Bi2Sb4SeTe8 (space group C2/m, no. 12) by r2SCAN+D3(BJ) -> mean electron effective mass 0.12 electron masses
Au2AlGaS4 (space group I222, no. 23) by rev-vdW-DF2 -> mean electron effective mass 0.33 electron masses
Au4SiGeO6 (space group P1, no. 1) by PBEsol+D3(BJ) -> mean electron effective mass 0.73 electron masses
Sr2SnI6 (space group C2/m, no. 12), isolated sheet, 1L by HSE06+D3 -> mean electron effective mass 0.49 electron masses
ZrF4 (zirconium tetrafluoride) (space group Ccce, no. 68), isolated sheet, 2 layers thick by rVV10 -> mean electron effective mass 2.61 electron masses
ZnTe (space group R-3m) by LDA -> mean electron effective mass 0.13 electron masses [measured: ZnTe (F-43m): electron mass = 0.13 m_e]
InAlGa2P3As (space group Pm, no. 6) by r2SCAN -> mean electron effective mass 0.12 electron masses
HgZn4STe4 (space group R3m, no. 160) by EV93 -> mean electron effective mass 0.10 electron masses